Bi2TeSe (P3m1), -4.5% uniaxial strain along [1-100] by PET-MAD-S 1.6+D3(BJ) (machine-learned potential) => V/N 31.9 Å³ per atom
monoclinic S8 Sn3 Zr1 (C2/m), uniaxial strain ε = -0.5% along [010] by optB88-vdW => V/N 23.4 Å³ per atom
tetragonal Al5 As2 Sb3 (I-4m2) by PET-OMat-S (machine-learned potential) => V/N 27.4 Å³ per atom
orthorhombic Ge1 O6 Si2 (C222), uniaxial strain ε = +1.5% along [001] by PET-OMAD-S+D3(BJ) (machine-learned potential) => V/N 14.5 Å³ per atom
orthorhombic zirconium oxide (ZrO2) (Pca21) by SevenNet-l3i5 (machine-learned potential) => V/N 11.8 Å³ per atom; vs measured: volume 11.28 Å³/atom (diffraction)
hexagonal As3 B1 Ga1 In1 (P63mc) by PBE+D3(BJ) => V/N 18.6 Å³ per atom
monoclinic Al3 Cu4 Pt1 Ru4 (Cm), under biaxial strain of +1% in the (001) plane by MACE-MPA-0 (machine-learned potential) => V/N 13.5 Å³ per atom
orthorhombic Cd1 Pb1 S1 Se1 (Pmm2) by DFT-LDA => V/N 30.2 Å³ per atom
rhombohedral Co1 Ni2 O6 W1 (R3), at p = 8 GPa by DFT (PBE) => V/N 10.0 Å³ per atom
tetragonal As1 Cu2 P1 Pb1 (P4mm), at p = 2 GPa by PET-OMat-S (machine-learned potential) => V/N 20.5 Å³ per atom
orthorhombic In1 N5 Sc2 Y2 (Immm) by PET-MAD-S 1.6 (machine-learned potential) => V/N 13.0 Å³ per atom
rhombohedral Br1 Mn2 N1 (R-3m) by DFT (PBE) (remark: not the ground state) => V/N 13.6 Å³ per atom
rhombohedral C5 Si4 Ta2 (R-3m), at p = 3 GPa by rVV10 => V/N 11.4 Å³ per atom
tetragonal Bi1 Br1 O4 Sc2 (P4/mmm) by MACE-MPA-0 (machine-learned potential) => V/N 18.6 Å³ per atom
cubic zirconium monogermanide (ZrGe) (Fm-3m) by optB86b-vdW => V/N 20.4 Å³ per atom
orthorhombic Ge1 Hg2 Se4 (Aem2) by DFT-LDA => V/N 25.2 Å³ per atom; vs measured: Ge1 Hg2 Se4 (I-4): volume 25.87 Å³/atom (150 K, diffraction)